First-principles data

SiGe in R3m, +0.5% biaxial strain parallel to (0001) by r²SCAN -> mean atomic volume 21.5 Å³ per atom
ZnTe, +1% biaxial strain parallel to (001) by SevenNet-0 (machine-learned potential) -> mean atomic volume 29.8 Å³ per atom [experimental value: unstrained ZnTe (F-43m): volume = 28.22 Å³/atom (diffraction)]
tetragonal BaFe2As2 in I4/mmm, +1.2% biaxial strain in the (001) plane by MACE-MPA-0 (machine-learned potential) -> mean atomic volume 19.7 Å³ per atom [experimental value: unstrained BaFe2As2 (I4/mmm): volume = 20.43 Å³/atom (293 K, diffraction)]
AlAg2Pt2As in P4mm, -1% biaxial strain parallel to (100) by GGA-PBEsol -> mean atomic volume 16.8 Å³ per atom